Calculated properties

crystal & space group & case & theory & result & observed \\
\hline
In2Ga2As3Sb & P3m1, trigonal & ε_[1-100] = -1.6%, uniaxial & r²SCAN & lattice constant a 4.184 Å; lattice constant c 14.08 Å; density 5.506 g/cm³; mean distance to the nearest neighbour 2.548 Å; shortest distance from Sb to its first shell of neighbours 2.729 Å; longest distance from Sb to its first shell of neighbours 2.817 Å & - \\
Ti2CN & P3m1, trigonal & - & r²SCAN & lattice constant a 3.026 Å; lattice constant c 14.83 Å; density 5.157 g/cm³; mean distance to the nearest neighbour 2.125 Å & - \\
Cd-Ga compound CdGa2 & I41/amd, tetragonal & - & r²SCAN & lattice constant a 6.073 Å; lattice constant c 6.575 Å; density 6.898 g/cm³; mean distance to the nearest neighbour 2.768 Å; mean distance from Cd to its 16 nearest neighbours 3.334 Å & - \\
V-Cr-W compound VCrW & I4mm, tetragonal & - & r²SCAN & lattice constant a 2.993 Å; lattice constant c 9.008 Å; density 11.80 g/cm³; mean distance to the nearest neighbour 2.562 Å & - \\
MnIrCoGe (manganese iridium cobalt germanide) & F-43m, cubic & P = 9 GPa & r²SCAN & lattice constant a 5.849 Å; density 12.57 g/cm³; mean distance to the nearest neighbour 2.533 Å; shortest distance from Co to its first shell of neighbours 2.533 Å; longest distance from Co to its first shell of neighbours 2.533 Å; change in volume -3.741 % & - \\
Hf3SiC & Cmcm, orthorhombic & - & r²SCAN & lattice constant a 3.428 Å; lattice constant b 11.04 Å; lattice constant c 8.673 Å; density 11.65 g/cm³; mean distance to the nearest neighbour 2.363 Å & - \\
Al5Si (aluminum silicide) & P-62m, hexagonal & - & r²SCAN & lattice constant a 4.843 Å; lattice constant c 4.606 Å; density 2.893 g/cm³; mean distance to the nearest neighbour 2.784 Å & - \\
MnP-type WP & - & (010)-plane biaxial strain: +2% & r²SCAN & lattice constant a 5.852 Å; lattice constant b 3.218 Å; lattice constant c 6.331 Å; density 11.97 g/cm³; mean distance to the nearest neighbour 2.484 Å; shortest distance from P to its first shell of neighbours 2.484 Å & WP (MnP-type orthorhombic, Pnma): a = 5.722, b = 3.243, c = 6.211 Å (300 K, Pnma setting, powder X-ray diffraction, on the paper's own axes); unstrained WP (MnP-type, Pnma): density 12.3 g/cm³ \\
Zr-Ni-Sn compound Zr2Ni2Sn & Cmmm, orthorhombic & - & r²SCAN & lattice constant a 4.021 Å; lattice constant b 13.14 Å; lattice constant c 3.321 Å; density 7.920 g/cm³; mean distance to the nearest neighbour 2.576 Å & - \\
Mg2HgZnS4 & P3m1 & at 1 GPa & r²SCAN & lattice constant a 3.973 Å; lattice constant c 13.06 Å; density 4.118 g/cm³; mean distance to the nearest neighbour 2.412 Å; shortest distance from Hg to its first shell of neighbours 2.524 Å; longest distance from Hg to its first shell of neighbours 2.526 Å & - \\
Mg2Cu3S4Te & R3m & - & r²SCAN & lattice constant a 3.839 Å; lattice constant c 49.19 Å; density 3.928 g/cm³; mean distance to the nearest neighbour 2.340 Å; shortest distance from Te to its first shell of neighbours 2.733 Å; longest distance from Te to its first shell of neighbours 2.878 Å & - \\
Ca3CdO4 & Pmmm & - & r²SCAN & lattice constant a 3.381 Å; lattice constant b 4.774 Å; lattice constant c 6.715 Å; density 4.545 g/cm³; mean distance to the nearest neighbour 2.375 Å; shortest distance from O to its first shell of neighbours 2.366 Å & - \\
Y-Ir-Cu compound Y2Ir2Cu & Immm, orthorhombic & ε_[010] = -1.5%, uniaxial & r²SCAN & lattice constant a 4.226 Å; lattice constant b 5.590 Å; lattice constant c 8.225 Å; density 10.70 g/cm³; mean distance to the nearest neighbour 2.691 Å; shortest distance from Y to its first shell of neighbours 2.856 Å & - \\
InGaSe2 & Cm & - & rev-vdW-DF2 & lattice constant a 11.21 Å; lattice constant b 3.967 Å; lattice constant c 4.823 Å; density 5.631 g/cm³; mean distance to the nearest neighbour 2.545 Å; β of the conventional cell 109.7 ° & - \\
Zn2GeSiN4 & I-4 & -3% biaxial strain in the (001) plane & r²SCAN & lattice constant a 4.365 Å; lattice constant c 8.800 Å; density 5.694 g/cm³; mean distance to the nearest neighbour 1.821 Å; shortest distance from Zn to its first shell of neighbours 2.007 Å; longest distance from Zn to its first shell of neighbours 2.010 Å & - \\
PbSnSSe & R-3m, rhombohedral & - & r²SCAN & lattice constant a 4.240 Å; lattice constant c 41.55 Å; density 6.730 g/cm³; mean distance to the nearest neighbour 2.973 Å; shortest distance from Sn to its first shell of neighbours 2.928 Å; longest distance from Sn to its first shell of neighbours 3.004 Å & - \\
ordered AlAs0.5Sb0.5 & P-4m2, tetragonal & (001)-plane biaxial strain: -2.4% & r²SCAN & lattice constant a 4.091 Å; lattice constant c 6.067 Å; density 4.098 g/cm³; mean distance to the nearest neighbour 2.514 Å; shortest distance from Sb to its first shell of neighbours 2.618 Å; longest distance from Sb to its first shell of neighbours 2.618 Å & - \\
Al6Si5 (aluminum silicide) & R-3c, rhombohedral & - & r²SCAN & lattice constant a 11.30 Å; lattice constant c 11.49 Å; density 2.371 g/cm³; mean distance to the nearest neighbour 2.465 Å & - \\
NbCu2 & P6/mmm & at 12 GPa & r²SCAN & lattice constant a 4.175 Å; lattice constant c 2.539 Å; density 9.534 g/cm³; mean distance to the nearest neighbour 2.453 Å; mean distance from the Cu site to its 11 nearest neighbours 2.605 Å & - \\
Nb2CSTe & Cm, monoclinic & - & r2SCAN+D3(BJ) & lattice constant a 5.771 Å; lattice constant b 3.336 Å; lattice constant c 9.121 Å; density 6.761 g/cm³; mean distance to the nearest neighbour 2.406 Å; mean distance from S to its 3 nearest neighbours 2.494 Å & - \\
SeS & P1, triclinic & (010)-plane biaxial strain: +1.5% & HSE06+D3 & lattice constant a 4.671 Å; lattice constant b 4.604 Å; lattice constant c 9.373 Å; density 3.138 g/cm³; mean distance to the nearest neighbour 2.149 Å; shortest distance from S to its first shell of neighbours 2.034 Å & unstrained SeS (phase not stated): density 3.29 g/cm³ \\
eta-Hf3N2 & - & - & r²SCAN & lattice constant a 3.209 Å; lattice constant c 23.31 Å; density 13.50 g/cm³; mean distance to the nearest neighbour 2.268 Å & a = 3.206, c = 23.26 Å (ε, X-ray powder diffraction) \\
La-Ag-In compound La2AgIn3 & P3m1, trigonal & P = 4.5 GPa & r²SCAN & lattice constant a 4.839 Å; lattice constant c 7.693 Å; density 7.771 g/cm³; mean distance to the nearest neighbour 2.981 Å; shortest distance from In to its first shell of neighbours 2.833 Å; longest distance from In to its first shell of neighbours 3.704 Å & - \\
half-Heusler LiInGe & F-43m, cubic & - & r²SCAN & lattice constant a 6.312 Å; density 5.134 g/cm³; mean distance to the nearest neighbour 2.733 Å & a = 6.304 Å (MgAgAs type) \\